DFT results

According to GGA-PBE, Ta4V2C3N3 (P-62m) has a theoretical band gap of 0.00 eV.
At the PBE+D3(BJ) level, WSnS2Se2 (P-6m2) shows a theoretical band gap of 0.00 eV.
At the HSE06@PBE level, wurtzite cadmium sulfide (+2.4% biaxial strain parallel to (11-20)) shows a theoretical band gap of 1.90 eV. As measured, unstrained CdS (P63mc) has a band gap of 2.5 eV (298 K).
At the GGA-PBEsol level, ordered Zr0.75Ti0.25O2 (Amm2) shows a theoretical band gap of 2.74 eV.
At the PBE0@PBE level, ZnTe (F-43m) (-3% biaxial strain in the (110) plane, other dimensions held) shows a theoretical band gap of 2.83 eV. In experiments on unstrained ZnTe (F-43m), the band gap is 2.39 eV (2 K).
According to HSEsol, KMgNiO6I (P312) (+2.4% biaxial strain in the (0001) plane) has a theoretical band gap of 3.84 eV.
According to LDA, SrCd2As2 (P-3m1) has a theoretical band gap of 0.21 eV.
At the PBEsol+SOC level, TiW (Cmmm) (+3.6% strain along the [001] axis, no transverse cell relaxation) shows a theoretical band gap of 0.00 eV.